DFT results

- AlWMo in Imm2, at 16 gigapascals: PBEsol DOS near E_F (about ±0.2 eV) 0.606 states/eV per atom, average v_F 5.042 10⁵ m/s
- Ti2Fe4SnC in R-3m: PET-OMat-S (machine-learned potential) G_Hill 55.19 GPa, Young's modulus (Voigt–Reuss–Hill average) 147.1 GPa, single-crystal elastic constant C11 212.4 GPa, single-crystal elastic constant C12 111.1 GPa, single-crystal elastic constant C13 93.35 GPa, single-crystal elastic constant C33 314.6 GPa
- ordered W0.5Mo0.5S2 in P-6m2, uniaxial ε_[1-100] = +2%, ε_⊥ = 0: PBE0@PBE calculated lowest direct bandgap 2.796 eV; vs observed: unstrained W0.5Mo0.5S2 (alloy, P63/mmc): smallest direct gap = 1.86 eV (300 K, A exciton transition energy, exciton binding not added)
- Ta3Cr3Ga2 in Pmm2: PBE DOS near E_F (about ±0.2 eV) 0.880 states/eV per atom, spin polarisation in the vicinity of the Fermi level -4.83 %
- ordered Ge0.5Si0.5O2 in P21: WC (remark: doubtful: it includes the strain energy of another functional's geometry) enthalpy of formation -2.18 eV per atom
- niobium in Im-3m: PBE DOS near E_F (about ±0.2 eV) 1.535 states/eV per atom, average v_F 5.535 10⁵ m/s, direction-averaged ω_p 9.097 eV, orientationally averaged ρλ figure of merit 3.957 10⁻¹⁶ Ω m²; vs observed: plasma energy = 7.91 eV (from infrared Drude fit, optical), product of resistivity and mean free path = 3.72 10⁻¹⁶ Ω m² (the material constant of Mayadas et al.)
- GeSi2O6 in C222: PBEsol a-axis lattice constant 5.143 Å, b-axis lattice constant 9.049 Å, unit cell dimension c 5.669 Å, mass density 2.830 g/cm3, average nearest-neighbor distance 1.630 Å, shortest Si nearest-neighbour distance 1.615 Å
- NiHfF6 in Fm-3m: PBE enthalpy of formation -3.01 eV per atom
- Cd2PtZn in P4/mmm, -3.6% biaxial strain in the (001) plane: rev-vdW-DF2 calculated energy band gap 0.00 eV
- Cd5ZnP2BiAs in Amm2, +1.5% (001) biaxial strain: PBEsol V/N 25.0 Å^3/atom
- LaFeS3 in Pm-3m: PBE enthalpy of formation -1.07 eV per atom
- KCuVN2 in P-4m2, -1% (001) biaxial strain: SevenNet-0 (machine-learned potential) E_strain 1.374 meV/atom, average in-plane stress (tensile positive) -1.490 GPa